Calculated properties

- Co17P8 (Fm-3m): r2SCAN modulus of elasticity in shear 125 GPa, elastic modulus (E) 319 GPa
- TlYTe4 (P4/nmm): r2SCAN+rVV10 V/N 33 Å³ per atom
- NaPS2 (Cc): r2SCAN+rVV10 modulus of elasticity in shear 10 GPa, elastic modulus (E) 25 GPa
- fluorite-type PbO2: r2SCAN heat of formation -0.8 eV per atom; vs experiment: PbO2 (plattnerite, P42/mnm): formation enthalpy -277.4 kJ/mol (298.15 K)
- rock-salt SrPo, temperature: 300, bands: hse06, carriers: electrons, doping: 19: AMSET without the carriers' screening of phonons (r2SCAN's bands fitted to HSE06's, with spin-orbit coupling) AMSET-calculated electron mobility μ_e at 300 K 46 cm2/V·s, electron mobility μ_e at 300 K along the second-highest-mobility axis (AMSET) 46 cm2/V·s, ratio of POP to total scattering rate for electrons in the pristine crystal at T = 300 K 99 %, intrinsic electron–polar-phonon scattering rate at 300 K 112.7 per ps, μ_e (n = 10¹⁹ cm⁻³, 300 K, AMSET) 39 cm2/V·s, AMSET n-type conductivity at 300 K for n = 10¹⁹ cm⁻³ 62 S/cm
- Sn6As7P (C2), temperature: 300: r2SCAN+rVV10 κ_ph ∥ c (300 K, BTE, r2SCAN) 7.12 W/m-K
- BiS2 (C2/m), wavelength: 530, thickness: 500, diameter: 5, bias: 0, gap: HSE06, bands: semilocal: HSE06, with r2SCAN's spin-orbit correction computed band gap energy E_g of the photodiode material 1.36 eV
- thiospinel CoRh2S4(310): r2SCAN+rVV10 surface energy σ 1.4 J/m²
- ThMg3Ru4 (R-3m): r2SCAN mass per unit volume 8.98 g/cm3, energy relative to competing phases 157 meV atom⁻¹, atomisation energy per atom 4.60 eV per atom, total DOS at the Fermi energy 0.94 per eV per atom
- Li2Ca2Cu3Zn12 (R-3m), (01-15) surface: r2SCAN surface energy σ 1.2 J/m²
- LuMn4CuBe9As10 (Cm): r2SCAN bulk modulus B 86 GPa
- CuAlGeSiN4 (Pc): r2SCAN+rVV10 with the gap of HSE06, with independent particles largest principal refractive index in the long-wavelength limit 2.20, Wemple–DiDomenico oscillator energy 8.8 eV
- YInTe2 (R-3m): HSE06, on the structure from r2SCAN+rVV10 HSE06 electronic dielectric constant 9.99
- CdTe2 (Pa-3): r2SCAN+rVV10 heat of formation -0.3 eV per atom
- LuBiO4 (Cmmm): r2SCAN modulus of elasticity in shear 73 GPa, elastic modulus (E) 189 GPa
- Hg3Mo8Se16 (R3m): HSE06 with spin-orbit coupling HSE06 band gap reduction due to spin-orbit coupling 0.04 eV
- CsZnAlAs2 (I-4m2): HSE06 computed lowest direct bandgap 1.23 eV
- MoCrAlB2 (Cmcm): r2SCAN V/N 10 Å³ per atom
- BN (P63/mmc), carriers: holes: a thermal average over PBEsol's bands (fitted to HSE06's) HSE06 hole conductivity mass m*_cond 1.617 m₀
- SrCaZn2O4 (P21/c): HSE06 computed electronic band gap 3.9 eV
- tetragonal Cu2CdGeSe4: Boltzmann equation in r2SCAN r2SCAN BTE coherent share of κ_lat at 300 K 2.85 %, κ_ph anisotropy ratio (max/min, 300 K, r2SCAN-BTE) 1.10, lattice contribution to the thermal conductivity along the least conducting axis at 300 K, calculated by solving the BTE with the r²SCAN functional 3.93 W/m-K, average phonon linewidth-to-frequency ratio at 300 K from the Boltzmann transport equation with r2SCAN 3.83 %, r²SCAN-calculated mean κ_ph at 300 K 4.2 W/m-K
- LuNi2Cu2Be (Cmmm): r2SCAN electrical resistivity of a square nanowire 8 nm wide at 300 K (r2SCAN) 16.4 uOhm cm
- Hf2Ni (I4/mcm): r2SCAN, at 300 K with vibrations V(300 K) from r2SCAN with phonon contributions 17.89 Å³ per atom; vs experiment: volume 17.95 Å³/atom (diffraction)
- KSr3Ti2Ta2O12 (P4/mmm): r2SCAN mass per unit volume 6.34 g/cm3, energy relative to competing phases -1 meV atom⁻¹, atomisation energy per atom 6.56 eV per atom, total DOS at the Fermi energy 0.19 per eV per atom
- MnHg2In4Pb2 (P2/m), wavelength: 633, thickness: 10: r2SCAN spectrally averaged (400–700 nm) volume-normalised absorption of a small nanosphere in water 12.5 μm² per μm³, spectrally averaged (700–1350 nm) volume-normalised absorption of a small nanosphere in water 2.5 μm² per μm³, average interband ε_2 from 800 to 2500 nm 65.8
- PbSn3O8(001) (P2/m): r2SCAN+rVV10 surface energy σ 1.5 J/m²
- ZnSiAsP (I212121): r2SCAN V/N 20 Å³ per atom
- TaIrAl(110) (Cmcm): r2SCAN WF 4.5 eV
- Li2AuAlAs2 (I-42d), wavelength: 780, thickness: 2500, diameter: 30, bias: 5, gap: HSE06, bands: semilocal: HSE06, with r2SCAN's spin-orbit correction computed band gap energy E_g of the photodiode material 0.84 eV
- HgPtSe (F-43m): r2SCAN+rVV10 net magnetic moment μ 0.0 μB/atom
- LiTi6C5O2 (R3m): r2SCAN net magnetic moment μ 0.0 μB/atom
- Ca3Sc4O8(210) (P4332): r2SCAN WF 2.9 eV